Calculated properties

Q: What does r2SCAN+rVV10 give for CuZrTe<sub>2</sub> (space group Pm, No. 6)?
A: The mean atomic volume is 25.1 A^3/atom.

Task: estimate the GGA-PBEsol result for intermetallic OsHgZn2 (space group I4/mmm).
Answer: mean atomic volume 14.9 A^3/atom

Experiment gives CuO (C2/c) a volume of 10.13 Å³/atom (diffraction).
Task: estimate the r²SCAN result for CuO (space group P42/mmc).
Answer: mean atomic volume 10.8 A^3/atom

Task: estimate the r2SCAN+rVV10 result for lanthanum diselenide (space group P4/nmm, No. 129).
Answer: mean atomic volume 25.6 A^3/atom

Q: What does GGA-PBEsol give for monoclinic aluminum niobate (space group C2/m, No. 12)?
A: The mean atomic volume is 11.8 A^3/atom.

Task: estimate the r2SCAN+rVV10 result for CsW3Se9 (space group P1).
Answer: mean atomic volume 26.8 A^3/atom

Experimentally, AgCdVO4 (Pnma) has a volume of 13.29 Å³/atom (diffraction).
Task: estimate the r²SCAN result for AgCdVO4 (space group P1).
Answer: mean atomic volume 14.0 A^3/atom

Task: estimate the r²SCAN result for Rb2Cd2TeO6 (space group C2/m).
Answer: mean atomic volume 16.7 A^3/atom

Q: What does r2SCAN+rVV10 give for BaMgSe2 (space group Cmc21)?
A: The mean atomic volume is 29.4 A^3/atom.

Task: estimate the r²SCAN result for Ti<sub>4</sub>MoC<sub>4</sub>N (space group R-3m, No. 166).
Answer: mean atomic volume 10.0 A^3/atom

Task: estimate the r²SCAN result for CaBiO2Cl (space group P21/m).
Answer: mean atomic volume 19.8 A^3/atom

Q: What does r²SCAN give for BaLaIn2 (space group Pmma)?
A: The mean atomic volume is 33.9 A^3/atom.

Q: What does r2SCAN+rVV10 give for Na2Cd3SnAs4 (space group Cm)?
A: The mean atomic volume is 24.6 A^3/atom.

Q: What does r2SCAN+rVV10 give for BeSnF<sub>6</sub> (space group P2<sub>1</sub>/c, No. 14)?
A: The mean atomic volume is 13.5 A^3/atom.

In the lab, Na15Sn4 (I-43d) shows a volume of 29.85 Å³/atom (diffraction).
Task: estimate the r²SCAN result for Na<sub>15</sub>Sn<sub>4</sub> (space group I-43d, No. 220).
Answer: mean atomic volume 29.4 A^3/atom

Q: What does r²SCAN give for Na<sub>4</sub>In<sub>2</sub>O (space group Cmmm, No. 65)?
A: The mean atomic volume is 23.9 A^3/atom.